Simulation summary

With r2SCAN, we obtain for LaPd (space group Cmcm, No. 63) a zero point swelling of 0.25 % of volume, a volume at 300 K of 25.92 Å³/atom, a density at 300 K of 7.86 g/cm³, a static bulk modulus of 70 GPa, a bulk modulus at 0 K of 69 GPa and a bulk modulus at 300 K of 67 GPa.
Calculations on CInMn3 (space group Pm-3m, No. 221) with r2SCAN yield a zero point swelling of 0.65 % of volume, a volume at 300 K of 13.80 Å³/atom, a density at 300 K of 7.02 g/cm³, a static bulk modulus of 113 GPa, a bulk modulus at 0 K of 110 GPa and a bulk modulus at 300 K of 108 GPa.
Calculations on Heusler Co2GeMn with r2SCAN yield a zero point swelling of 0.51 % of volume, a volume at 300 K of 11.61 Å³/atom, a density at 300 K of 8.78 g/cm³, a static bulk modulus of 210 GPa, a bulk modulus at 0 K of 205 GPa and a bulk modulus at 300 K of 200 GPa.
Calculations on GeSc4Te3 (space group Cmmm, No. 65) with r2SCAN yield a zero point swelling of 0.45 % of volume, a volume at 300 K of 24.79 Å³/atom, a density at 300 K of 5.32 g/cm³, a static bulk modulus of 68 GPa, a bulk modulus at 0 K of 67 GPa and a bulk modulus at 300 K of 65 GPa.
Calculations on AgSb3Zr5 (space group P63/mcm, No. 193) with r2SCAN yield a zero point swelling of 0.31 % of volume, a volume at 300 K of 21.66 Å³/atom, a density at 300 K of 7.92 g/cm³, a static bulk modulus of 120 GPa, a bulk modulus at 0 K of 119 GPa and a bulk modulus at 300 K of 116 GPa.
When AlCCr2 (P63/mmc) is measured, the density is 5.24 g/cm³ (theoretical density from lattice parameters) and the bulk modulus is 165 GPa (powder, synchrotron X-ray diffraction in diamond-anvil cell). With r2SCAN, we obtain for MAX-phase AlCCr2 a zero point swelling of 0.88 % of volume, a volume at 300 K of 11.42 Å³/atom, a density at 300 K of 5.20 g/cm³, a static bulk modulus of 161 GPa, a bulk modulus at 0 K of 156 GPa and a bulk modulus at 300 K of 153 GPa.
When Si3W5 (I4/mcm) is measured, the density is 14.4 g/cm³ (298 K). Calculations on tetragonal Si3W5 with r2SCAN yield a zero point swelling of 0.32 % of volume, a volume at 300 K of 14.38 Å³/atom, a density at 300 K of 14.48 g/cm³, a static bulk modulus of 285 GPa, a bulk modulus at 0 K of 282 GPa and a bulk modulus at 300 K of 278 GPa.
With r2SCAN, we obtain for CuSiTi (space group Pnma, No. 62) a zero point swelling of 0.58 % of volume, a volume at 300 K of 13.74 Å³/atom, a density at 300 K of 5.62 g/cm³, a static bulk modulus of 160 GPa, a bulk modulus at 0 K of 157 GPa and a bulk modulus at 300 K of 153 GPa.
With r2SCAN, we obtain for full-Heusler GeMnRu2 a zero point swelling of 0.38 % of volume, a volume at 300 K of 13.42 Å³/atom, a density at 300 K of 10.20 g/cm³, a static bulk modulus of 235 GPa, a bulk modulus at 0 K of 232 GPa and a bulk modulus at 300 K of 227 GPa.
With r2SCAN, we obtain for Ba3Nb2O7 (space group I4/mmm, No. 139) a zero point swelling of 0.60 % of volume, a volume at 300 K of 15.28 Å³/atom, a density at 300 K of 6.43 g/cm³, a static bulk modulus of 140 GPa, a bulk modulus at 0 K of 136 GPa and a bulk modulus at 300 K of 133 GPa.
As measured, AlN3Ti4 (P63/mmc) has a volume of 11.33 Å³/atom (diffraction), a density of 4.76 g/cm³ and a bulk modulus of 216 GPa (MAX phase). Calculations on 413 MAX phase AlN3Ti4 with r2SCAN yield a zero point swelling of 0.73 % of volume, a volume at 300 K of 11.37 Å³/atom, a density at 300 K of 4.76 g/cm³, a static bulk modulus of 211 GPa, a bulk modulus at 0 K of 205 GPa and a bulk modulus at 300 K of 203 GPa.
With r2SCAN, we obtain for CNTi2 (space group P4/mmm, No. 123) a zero point swelling of 0.77 % of volume, a volume at 300 K of 9.88 Å³/atom, a density at 300 K of 5.11 g/cm³, a static bulk modulus of 281 GPa, a bulk modulus at 0 K of 274 GPa and a bulk modulus at 300 K of 271 GPa.